Computed values

compound & symmetry & system & method & remark & result & measured \\
\hline
(11$\bar{2}$0) HgGeSe surface & #156 & 5.9 Å thick & HSE06 hybrid DFT & - & calculated E$_{g}$ (direct) 0.868 eV & - \\
NbW$_{3}$Se$_{5}$Te$_{3}$ & #156 & P replacing Se (P$_\text{Se}$) (site 3 of 5), site fraction 1/15 & r2SCAN meta-GGA & - & D(E) averaged from about 0.4 eV below to about 0.4 eV above E$_{F}$ 0.353 states/eV per atom & - \\
Ni4AuS8 & F-43m & In substituting for Au, 1 in 4 & r2SCAN+rVV10 & - & substitution energy -0.80 eV & - \\
Ti$_{7}$Al & #225 & - & r2SCAN meta-GGA & - & D(E) averaged from about 0.4 eV below to about 0.4 eV above E$_{F}$ 1.378 states/eV per atom & - \\
Ag$_{2}$HgSiS$_{3}$Te & #8 & - & PET-MAD-S 1.6 (machine-learned potential) & - & VRH shear modulus G 15.68 GPa; Young's modulus (Voigt–Reuss–Hill average) 42.32 GPa; Poisson's ratio (Voigt–Reuss–Hill average) 0.349; polycrystalline longitudinal sound velocity 3.439 km/s; isotropic aggregate V$_{S}$ 1.655 km/s; θ$_{D}$^el 191.4 K & - \\
Ga$_{3}$Al$_{2}$PAs$_{4}$ & #8 & - & r2SCAN+D3(BJ)-ATM & - & calculated energy band gap 1.72 eV & - \\
Sr$_{4}$Ca$_{3}$ & #139 & - & PET-MAD-S 1.6 (machine-learned potential) & doubtful: it relaxed to a cell whose proportions differ from the given one's by over 8% & mean atomic volume 50.2 A^3/atom & - \\
RuOsTe$_{4}$ & #10 & - & HISS+SOC & - & calculated energy band gap 1.18 eV & - \\
GaAl$_{2}$In$_{3}$P$_{3}$Sb$_{3}$ & #25 & - & PET-MAD-S 1.6 (machine-learned potential) & - & B$_{0}$ 57 GPa & - \\
chalcopyrite silver indium telluride & - & Sc replacing Ag (Sc$_\text{Ag}$), site fraction 1/8 & r2SCAN meta-GGA & - & substitution energy -0.55 eV & - \\
Ta4W & I4/m & - & rVV10 & - & D(E) averaged from about 0.2 eV below to about 0.2 eV above E$_{F}$ 1.054 states/eV per atom & - \\
PdAgO$_{2}$ & #12 & neutral Ag antisite on the Pd site (Ag$_\text{Pd}$) (6-fold site), 24-atom simulation cell & HSE06 hybrid DFT & - & calculated energy separation between the highest filled and lowest empty states 0.000 eV & - \\
HgZnSSe & Cm & - & PET-MAD-S 1.6+D3(BJ) (machine-learned potential) & - & mean atomic volume 23.9 A^3/atom & - \\
InAl$_{2}$BP$_{4}$ & #6 & Sn replacing P (Sn$_\text{P}$) (site 4 of 4), site fraction 1/16 & HSE06 hybrid DFT & doubtful: it includes the strain energy of another functional's geometry & substitution energy 0.97 eV & - \\
Ba$_{2}$ZnBi$_{2}$ & #36 & - & HSE06 hybrid DFT & - & calculated energy band gap 0.29 eV & - \\
(100) Ti$_{4}$Mo surface & #11 & 8.9 Å thick & r2SCAN meta-GGA & - & average nearest-neighbor distance 2.645 Å; film thickness (nucleus to nucleus) 8.112 Å; smallest interatomic separation 2.582 Å & - \\
SnGeS$_{2}$Se$_{2}$ & #11 & atomically thin sheet, 2-layer & HISS & doubtful & m$_{e}$* 0.30 m₀ & - \\
SrPdAuSi$_{2}$ & #119 & Ga replacing Si (Ga$_\text{Si}$), site fraction 1/10 & DFT (PBEsol) & - & substitution energy 0.07 eV & - \\
C14 TiCr$_{2}$ & #194 & - & r2SCAN meta-GGA & - & cell length a 4.858 Å; unit cell dimension c 7.775 Å & a = 4.9 Å (hP12) \\
(010) PdCu$_{5}$Zn$_{6}$ surface & #65 & 5.7 Å thick & SG4 & - & E$_{vac}$ − E$_{F}$ 4.34 eV & - \\
(100) Y$_{2}$Pd$_{2}$In surface & #127 & 11.5 Å thick & HISS & - & E$_{vac}$ − E$_{F}$ 3.19 eV & - \\
Ni$_{2}$Au$_{3}$CuSn$_{6}$ & #164 & neutral Sn vacancy (V$_\text{Sn}$) (site 1 of 3), 36-atom simulation cell & BLYP & - & D(E) averaged from about 0.4 eV below to about 0.4 eV above E$_{F}$ 0.428 states/eV per atom & - \\
silver metavanadate & #1 & Hg replacing Ag (Hg$_\text{Ag}$) (site 2 of 4), site fraction 1/8 & DFT (PBEsol) & doubtful: it relaxed to a cell whose proportions differ from the given one's by over 8% & calculated maximum bandgap in the neighbourhood of the Fermi energy 0.647 eV; calculated energy separation between the highest filled and lowest empty states 0.044 eV & - \\
SnPt$_{3}$S$_{5}$Te$_{3}$ & #1 & Se replacing Te (Se$_\text{Te}$) (site 3 of 3), site fraction 1/6 & r2SCAN+D3(BJ) & - & D(E) averaged from about 0.4 eV below to about 0.4 eV above E$_{F}$ 0.167 states/eV per atom & - \\
Rb$_{2}$CuCl$_{2}$Br$_{2}$ & #64 & - & PET-OMat-S (machine-learned potential) & - & mean atomic volume 32.1 A^3/atom & volume 30.52 Å³/atom (diffraction) \\
HfZr$_{2}$B$_{6}$ & #162 & neutral Zr vacancy (V$_\text{Zr}$), 27-atom simulation cell & HISS & - & D(E) averaged from about 0.4 eV below to about 0.4 eV above E$_{F}$ 0.145 states/eV per atom & - \\
Fe3As & Pm-3m & (111) surface, 4.1 Å film & rVV10+SOC & - & D(E) averaged from about 0.2 eV below to about 0.2 eV above E$_{F}$ 0.736 states/eV per atom; maximum atom-resolved spin moment 2.139 μB; maximum on-site orbital magnetic moment (absolute value) 0.045 μB & - \\
(010) ScInAlN$_{3}$ surface & #15 & 9.3 Å thick & r2SCAN meta-GGA & - & average nearest-neighbor distance 2.036 Å; film thickness (nucleus to nucleus) 7.924 Å; smallest interatomic separation 1.951 Å & - \\
CaScSb & P4/nmm & neutral Sc-on-Ca antisite, 24-atom cell & r2SCAN meta-GGA & - & D(E) averaged from about 0.4 eV below to about 0.4 eV above E$_{F}$ 0.814 states/eV per atom & - \\
Sr$_{2}$Rh$_{3}$AgSb$_{4}$ & #115 & - & HSE06 hybrid DFT & - & D(E) averaged from about 0.4 eV below to about 0.4 eV above E$_{F}$ 0.419 states/eV per atom & - \\
SrMgAg & - & thin film exposing the (100) face, thickness: approx. 8 Å, indexing: ordered cell, substitution: Cu for outermost Ag & HSE06 hybrid DFT & doubtful & D(E) averaged from about 0.2 eV below to about 0.2 eV above E$_{F}$ 0.406 states/eV per atom & - \\
SrLa$_{3}$Al$_{8}$ & #156 & Zn replacing Al (Zn$_\text{Al}$) (site 1 of 4), site fraction 1/24 & r2SCAN meta-GGA & - & substitution energy 0.31 eV & - \\